Simulation summary

- Zr2NbC3 in Pnma, no. 62: DFT-r2SCAN volume per atom 12 Å³ per atom
- Sc2GeTe4 in R-3m: r2SCAN+rVV10 volume per atom 29 Å³ per atom
- Ti24Al8C31 in P4/mmm, no. 123, no spin: DFT-r2SCAN volume per atom 10 Å³ per atom
- Sr3Ge2B6O16 in P-1, no. 2: r2SCAN+rVV10 volume per atom 11 Å³ per atom; vs measured: volume = 10.87 Å³/atom (293 K, diffraction)
- Ca3Ga3N5 in P-1: DFT (LDA) volume per atom 13 Å³ per atom
- Sc6Rh5 in Immm, no. 71: DFT-r2SCAN volume per atom 18 Å³ per atom
- CsTbMgTe3 in Cmcm, no. 63: r2SCAN+rVV10 volume per atom 37 Å³ per atom
- Al2GeS in Pna21, no. 33: DFT-HSE06 volume per atom 22 Å³ per atom
- hexagonal chromium disilicide: r2SCANh volume per atom 11 Å³ per atom; vs measured: volume = 12.02 Å³/atom (diffraction)
- Pr2Ni3Ge5 in Ibam, no. 72: DFT-PBEsol volume per atom 17 Å³ per atom
- chalcopyrite copper indium selenide in I-42d, no. 122: DFT-r2SCAN volume per atom 25 Å³ per atom; vs measured: volume = 24.29 Å³/atom (diffraction)
- Ca8GaCr7F40 in P-1, no. 2: r2SCAN+U volume per atom 14 Å³ per atom
- Ba7YW8O32 in C2, no. 5: B3LYP volume per atom 17 Å³ per atom
- Y3TaN4 in Cmmm: r2SCAN+rVV10 volume per atom 13 Å³ per atom
- Zr7O11N2 in P1: DFT-r2SCAN volume per atom 12 Å³ per atom
- MgSi in Cmcm, no. 63: DFT-r2SCAN volume per atom 19 Å³ per atom